Calculated properties

At the GFN1-xTB (tight binding) level, Ge3Si2C (space group P3m1) ((0001) plane strained biaxially by -1.5%) shows a calculated bandgap energy of 0.00 eV.

At the MACE-MPA-0 (machine-learned potential) level, ordered Hf0.5Zr0.5NbO4 (space group P2/m) shows a lowest zone-center optical phonon frequency (negative if imaginary) of -164.0 cm⁻¹.

At the MACE-MPA-0 (machine-learned potential) level, HfAu2 (space group I4/mmm) (under an applied pressure of 8 GPa) (remark: without LO-TO splitting) shows an ω_max(Γ) of 160 cm⁻¹.

At the GGA-PBE level, Mn3AlC (space group Pm-3m) shows a magnetic moment of 0.74 μ_B/atom. Measurements on Mn3AlC (Pm-3m) find a saturation moment per atom of 0.726 μB (powder, 77 K, Faraday balance).

According to r²SCAN, rutile NiF2 ((001) plane strained biaxially by +0.8%) has a volume of 11.1 Å³/atom. When unstrained NiF2 (P42/mnm) is measured, the volume is 11.11 Å³/atom (diffraction).

According to PET-OMat-S (machine-learned potential), Ti2CGe MAX phase (space group P63/mmc) has a volume of 13.4 Å³/atom.

According to EAM (force field), Au7Ag (space group Pmmm) (+0.75% uniaxial deformation along [001]) has a strain energy of 0.133 meV atom⁻¹ and a σ_uniaxial (tensile > 0) of 0.340 GPa.

At the GGA-PBEsol level, TaW (space group Pm-3m) shows a volume of 16.5 Å³/atom.

At the PET-MAD-S 1.6 (machine-learned potential) level, BaAlS2F (space group P4/mmm) shows a Voigt–Reuss–Hill shear modulus of 56.24 GPa, a VRH-averaged elastic modulus E of 137.5 GPa, an elastic stiffness constant C11 of 145.3 GPa, an elastic stiffness constant C12 of 52.56 GPa, an elastic stiffness constant C13 of 53.50 GPa and an elastic stiffness constant C33 of 132.7 GPa.

According to GGA-PBEsol, a sheet of PbSnO2 (uniaxial ε = +1.5% along the shortest lattice translation) has a ⟨d_NN⟩ of 2.249 angstrom, a height difference Δz between the highest and lowest atoms of 2.383 angstrom, a distance from oxygen to the closest atom in its first coordination shell of 2.230 angstrom, a longest O–X distance (X = first-shell neighbor) of 2.301 angstrom and a resulting in-plane strain in the transverse direction of -1.544 %.

According to GGA-PBE, Sc3AlN (space group Pm-3m) has a volume of 17.2 Å³/atom.

At the GGA-PBEsol level, Cd4AsPCl2 (space group Pm) (62% unlike-species pairs, Pm ordering) shows a volume of 26.3 Å³/atom.

According to GGA-PBE, TiCo2Al (space group P4/mmm) has a magnetic moment of 0.21 μ_B/atom. Experimentally, TiCo2Al (L2_1, Fm-3m) has a saturation moment per atom of 0.175 μB.

According to LDA, a sheet of CdTeMoO6 (+1.5% in-plane biaxial strain) has an E_vac − E_CBM of 4.91 eV.

According to r²SCAN, InBi (space group R-3m) has a DOS near E_F (about ±0.2 eV) of 0.560 states/eV per atom, an average band velocity magnitude at E_F of 11.65 10⁵ m/s and a relative total energy (F-43m phase taken as zero) of 217.3 meV atom⁻¹.

At the LDA level, WC-type HfS (space group P-6m2) shows a Voigt–Reuss–Hill shear modulus of 107.9 GPa, a VRH-averaged elastic modulus E of 270.2 GPa, an elastic stiffness constant C11 of 268.6 GPa, an elastic stiffness constant C12 of 116.2 GPa, an elastic stiffness constant C13 of 135.8 GPa and an elastic stiffness constant C33 of 340.4 GPa.

At the LDA level, InGa2Sb3 (space group Imm2) (remark: doubtful) shows a theoretical density of 5.780 g/cm^3.

At the SCAN level, HfO2 (space group P42/nmc) (remark: doubtful: it includes the strain energy of another functional's geometry) shows an enthalpy of formation of -3.88 eV/atom. In experiments on HfO2 (phase not stated), the formation enthalpy is -1147.7 kJ/mol.

According to LDA, ordered W0.25Mo0.75S2 (space group Pmm2) ((010) plane strained biaxially by +3%) has a calculated minimum vertical band gap of 1.004 eV.

According to GGA-PBE, Na2SrSnO4 (space group P-6m2) (+0.8% uniaxial deformation along [0001]) has an a-axis lattice constant of 4.033 angstrom, a length of lattice vector c of 9.446 angstrom, a theoretical density of 3.947 g/cm^3, a ⟨d_NN⟩ of 2.193 angstrom, a distance from tin to the closest atom in its first coordination shell of 1.958 angstrom and a longest Sn–X distance (X = first-shell neighbor) of 1.958 angstrom.

At the GGA-PBEsol level, InGaAlAs3 (space group P3m1) (remark: without LO-TO splitting) shows an ω_max(Γ) of 359 cm⁻¹.

At the GGA-PBEsol level, Hf2TiCrN4 (space group P2/m) ((100) plane strained biaxially by +1.5%) shows a magnetic moment of 0.14 μ_B/atom.

At the PET-OMat-S (machine-learned potential) level, GeSi3C3Sn (space group P3m1) (remark: without LO-TO splitting) shows an ω_max(Γ) of 766 cm⁻¹.

At the GGA-PBE level, ordered Ge0.1Si0.9 (space group R3m) ((0001) plane strained biaxially by -1.5%) shows an a-axis lattice constant of 3.828 angstrom, a length of lattice vector c of 47.84 angstrom, a theoretical density of 2.670 g/cm^3, a ⟨d_NN⟩ of 2.354 angstrom, a distance from germanium to the closest atom in its first coordination shell of 2.371 angstrom and a longest Ge–X distance (X = first-shell neighbor) of 2.419 angstrom.